MgZrIrIn (space group F-43m), +1.5% biaxial strain in the (001) plane by DFT-LDA => calculated band gap 0.72 eV
AlGaSe₅ (space group I4̄, No. 82), external pressure of 2 GPa by PBEsol+D3(BJ) => volume 21.1 Å³/atom
CrGe (space group P2₁3, No. 198), (001) plane strained biaxially by +1.5% by r2SCAN meta-GGA => volume 14.2 Å³/atom
wolframite NiWO₄, (010) plane strained biaxially by +0.75% by DFT (PBEsol) (remark: not the ground state) => largest spin moment on one atom 1.532 μB, energy relative to the unstrained cell 1.032 meV/atom, mean in-plane stress, positive in tension 2.098 GPa [experiment: unstrained NiWO4 (P2/c): ordered moment 2.25 μB (single crystal, for Ni, single-crystal neutron diffraction)]
In₂AlPAs₂ (space group P3m1, No. 156) by r2SCAN meta-GGA => lowest optical phonon at the zone centre (negative if imaginary) 47.78 cm⁻¹, mean lattice thermal conductivity at 300 K 24.57 W/(m K), lattice thermal conductivity across the c axis at 300 K 27.02 W/(m K), lattice thermal conductivity along the c axis at 300 K 19.68 W/(m K), mean lattice thermal conductivity at 300 K with a single isotope of each element 24.64 W/(m K)
Li₇O₂Cl₃ (space group I4/mmm, No. 139), external pressure of 6 GPa by r2SCAN meta-GGA => volume 11.3 Å³/atom
In₂GaAlN₄ (space group I4̄, No. 82) by DFT (PBEsol) => lowest optical phonon at the zone centre (negative if imaginary) 142.0 cm⁻¹, mean lattice thermal conductivity at 300 K 52.67 W/(m K), lattice thermal conductivity across the c axis at 300 K 53.66 W/(m K), lattice thermal conductivity along the c axis at 300 K 50.67 W/(m K), mean lattice thermal conductivity at 300 K with a single isotope of each element 53.38 W/(m K)
ScGa₂AlN₄ (space group Cmmm, No. 65), (010) plane strained biaxially by +3% by GW (G0W0@r2SCAN) => calculated smallest direct gap 1.452 eV